Compound & Symmetry & System & Theory & Remark & Result & measured \\
\hline
La2Sb & I4/mmm & - & PET-OMAD-S (machine-learned potential) & - & formation energy -0.91 eV/atom & formation enthalpy -293.8 kJ/mol (300 K, direct-reaction isoperibol calorimetry) \\
hexagonal platinum silicide (PtSi) & P6$_3$mc, #186 & - & PET-MAD-S 1.6 (machine-learned potential) & doubtful: it relaxed to a cell whose proportions differ from the given one's by over 8% & energy relative to the Pnma structure 312.0 meV/atom & - \\
monoclinic Si$_5$Ge$_2$Sn$_3$ & Cm, #8 & (001) biaxial strain, ε = +3% & GFN1-xTB (tight binding) & - & energy relative to the unstrained cell 13.63 meV/atom; mean in-plane stress, positive in tension 2.821 GPa & - \\
monoclinic ZrTi$_3$N$_4$ & C2/m, #12 & (010) biaxial strain, ε = +2% & GFN1-xTB (tight binding) & - & energy relative to the unstrained cell 10.33 meV/atom; mean in-plane stress, positive in tension 8.385 GPa & - \\
monoclinic SnCr$_3$O$_7$ & P2$_1$/m, #11 & - & PBE+U & - & lattice constant a 6.466 Å; lattice constant b 3.718 Å; lattice constant c 10.58 Å; β of the conventional cell 96.60 ° & - \\
Hf2SSeTe2 & P3m1 & on the lattice of Mo2SSeTe2 & r2SCAN & - & calculated band gap 0.00 eV & - \\
monoclinic Sn$_2$Si$_4$CGe$_5$ & Cm, #8 & pressurized to 4 GPa & PBEsol & - & density of states within about 0.4 eV of the Fermi level 0.128 states/eV per atom & - \\
Nb2CS2 & - & sheet, +2% uniaxial strain along a shortest lattice vector & r2SCAN & - & density of states within about 0.2 eV of the Fermi level 0.283 states/eV per atom & - \\
rhombohedral HfSSe & R3m, #160 & constrained to the MoSSe lattice & rev-vdW-DF2 & - & density of states within about 0.2 eV of the Fermi level 0.530 states/eV per atom; mean Fermi velocity 2.858 10⁵ m/s & - \\
PbZn5SeTe5 & P3m1 & - & PBEsol & - & volume 29.2 Å³/atom & - \\
cubic Si$_5$Ge$_3$ & P$\bar{4}$3m, #215 & uniaxially strained by -2.25% along [110] & PBEsol & - & lowest optical phonon at the zone centre (negative if imaginary) 89.14 cm⁻¹ & - \\
orthorhombic Li$_2$Eu$_2$Sn & Fdd2, #43 & - & PBE+U & - & formation energy -0.33 eV/atom & - \\